How well do first-principles methods describe orthorhombic OsB2 (Pmmn)?

Melting point: calculated: r²SCAN 2131 K | lab: 2140 K (roughly); 1870 °C, or 2143 K
Resistivity at 300 K: calculated: GGA-PBEsol 25.17 μΩ cm; r²SCAN 25.61 μΩ cm | lab: 36 μΩ cm (orthorhombic, ceramic, 300 K, four-probe ac resistivity)
Electron-phonon coupling: calculated: r²SCAN 0.484; linear response in PBEsol 0.46; GGA-PBEsol 0.466 | lab: 0.41 (orthorhombic, ceramic, by McMillan's formula, heat capacity and Tc); 0.5 (by McMillan's formula, inverted McMillan formula)